DFT results

Crystal & Space group & Case & observed & Method & Result \\
\hline
Hf₆ZrCN₆ & Cm, monoclinic & point defect S(N) (site 2 of 6), sublattice concentration 1/18 & - & r²SCAN & cell parameter a 5.616 angstrom; lattice constant b 3.243 angstrom; c 18.63 angstrom; mean dopant-site bond length (CN = 6) 2.496 angstrom; volumetric strain based on volume per atom 2.293 % \\
ZrTa2NbN4 & P4mm & - & - & r²SCAN & cell parameter a 3.108 angstrom; c 9.102 angstrom; ρ 11.37 g/cm^3; nearest-neighbor distance averaged over all atoms 2.212 angstrom; minimum interatomic distance 2.209 angstrom \\
AgAl4 & I4/m & Pb substituting for Al (site 1 of 2), 1 in 32 & - & PBEsol & cell parameter a 6.407 angstrom; c 4.082 angstrom; mean dopant-site bond length (CN = 12) 3.002 angstrom; volumetric strain based on volume per atom 2.326 % \\
Mg₅Ag₄Cu & P4/mmm, tetragonal & - & - & r²SCAN & cell parameter a 3.276 angstrom; c 16.28 angstrom \\
In₅Ga₃P₈ & Cm, monoclinic & point defect Pb(In) (site 3 of 5), sublattice concentration 1/15 & - & r²SCAN & cell parameter a 7.052 angstrom; lattice constant b 4.071 angstrom; c 26.77 angstrom; mean dopant-site bond length (CN = 4) 2.645 angstrom; volumetric strain based on volume per atom 1.078 % \\
BaB₂HfO₆ & R3̄, rhombohedral & - & - & r²SCAN & cell parameter a 5.161 angstrom; c 16.82 angstrom \\
thortveitite-type In₂Ge₂O₇ & - & - & a = 6.647, b = 8.773, c = 4.918 Å (300 K, X-ray diffraction, on the paper's own axes) & HSE06 & cell parameter a 6.678 angstrom; lattice constant b 8.843 angstrom; c 4.951 angstrom; conventional unit cell angle β 102.6 ° \\
Mg₂Zn₆S₅Se₃ & P3m1, trigonal & - & - & r²SCAN & cell parameter a 3.928 angstrom; c 25.76 angstrom \\
Zn₄SSe₂Te & Cm, monoclinic & point defect As(S), sublattice concentration 1/4 & - & r²SCAN & cell parameter a 13.48 angstrom; lattice constant b 4.021 angstrom; c 7.012 angstrom; mean dopant-site bond length (CN = 4) 2.388 angstrom; volumetric strain based on volume per atom 0.688 % \\
Cu₂HgSnTe₄ & I4̄2m, tetragonal & point defect Se(Hg), sublattice concentration 1/4 & - & r²SCAN & cell parameter a 6.305 angstrom; c 12.27 angstrom; mean dopant-site bond length (CN = 4) 2.996 angstrom \\
Ta₃Mo₅ & I4mm, tetragonal & - & - & r²SCAN & cell parameter a 4.521 angstrom; c 12.84 angstrom \\
monoclinic CaGe₂O₅ & - & point defect Ga(Ge) (6-fold site), sublattice concentration 1/8 & - & r²SCAN & cell parameter a 6.564 angstrom; lattice constant b 8.822 angstrom; c 6.966 angstrom; mean dopant-site bond length (CN = 6) 1.969 angstrom; volumetric strain based on volume per atom 1.226 % \\
HZn2BO4 & P21 & - & a = 5.731, b = 4.952, c = 6.881 Å (single crystal, 293 K, single-crystal X-ray diffraction, on the paper's own axes) & r²SCAN & cell parameter a 5.669 angstrom; lattice constant b 4.921 angstrom; c 6.806 angstrom \\
Fr₂Ga₃ & Fmmm, orthorhombic & point defect Zn(Ga) (5-fold site), sublattice concentration 1/18 & - & r²SCAN & cell parameter a 8.885 angstrom; lattice constant b 8.875 angstrom; c 17.31 angstrom; mean dopant-site bond length (CN = 5) 2.632 angstrom; volumetric strain based on volume per atom -0.443 % \\
Ge₄SSeTe₂ & R3m, rhombohedral & point defect Bi(Te) (site 1 of 2), sublattice concentration 1/8 & - & r²SCAN & cell parameter a 4.005 angstrom; c 43.30 angstrom; mean dopant-site bond length (CN = 6) 2.979 angstrom; volumetric strain based on volume per atom -0.193 % \\
MoNi₂Cu & P4/mmm, tetragonal & point defect Al(Ni), sublattice concentration 1/16 & - & r²SCAN & cell parameter a 2.596 angstrom; c 7.132 angstrom; mean dopant-site bond length (CN = 12) 2.606 angstrom; volumetric strain based on volume per atom 0.869 % \\